Computed values

Formula, Symmetry, Case, observed, Theory, Mean atomic volume [Å3/atom]
half-Heusler YNiBi, -, "biaxial ε_∥ = -3%, (001) plane", -, revPBE, 22
HfV3O8, Pmmm, -, -, SevenNet-l3i5 (machine-learned potential), 11
YBaCuCrO5, P4mm, -, -, MACE-MPA-0 (machine-learned potential), 13
RbKMg2F6, P4/mmm, -2.4% biaxial strain in the (001) plane, -, PBEsol, 13
high-temperature hexagonal CsCuCl3, -, at 0.5 GPa, CsCuCl3 (P6122) at ambient pressure: volume 26.94 Å³/atom (diffraction), CHGNet 0.3.0 (machine-learned potential), 27
Ba2FeNbO6, P4/mmm, at 7.5 GPa, -, CHGNet 0.3.0 (machine-learned potential), 13
Sr3ZrSn2O9, P-3m1, -, -, rigid-ion Morse (force field), 14
AlB2-type NbB2, P6/mmm, +1% uniaxial deformation along [0001], -, PBEsol, 9
TaWMo2Se8, P3m1, "biaxial ε_∥ = -1%, (0001) plane", -, PBE+D3(BJ), 20
LiMgBi, P4/nmm, -, -, r2SCAN, 23
fcc Au, -, -, volume 16.96 Å³/atom (diffraction), PBEsol, 17
GaAlNP, P3m1, -, -, LDA, 15
MgO, Fm-3m, -, volume 9.34 Å³/atom (diffraction), r2SCAN, 9
NiSi, Cmmm, -, NiSi (Pnma): volume 12.10 Å³/atom (diffraction), PBEsol, 11
SnPbSSe, R3m, -, -, LDA, 25
ScAlN2, P3m1, -, -, r2SCAN, 12